Simulation summary

## MgZn6O7 in C2/m
DFT-PBEsol results
energy of formation: -1.59 eV per atom

## NiCuSn8 intermetallic in C222
DFT-PBEsol results
density of states within about 0.2 eV of the Fermi level: 0.389 states/eV per atom

## SnGe7Se8 in Cm, (001) biaxial strain, ε = +2.4%
GLLB-SC results
computed band gap: 1.77 eV

## Pd (palladium) in Fm-3m
DFT-PBEsol results
elastic constant C44: 77.14 GPa
Poisson's ratio (Hill average): 0.381
longitudinal speed of sound in a polycrystal: 4.767 km/s
transverse speed of sound in a polycrystal: 2.089 km/s
elastic Debye temperature: 287.9 K
measured: C44 = 71.2 GPa (fcc, 0 K), Poisson's ratio = 0.393 (polycrystal, static optical interferometry), longitudinal speed of sound = 4.68 km/s (polycrystal), transverse speed of sound = 1900 m/s (fcc), Debye temperature = 283 K (fcc, 0 K, calorimetric)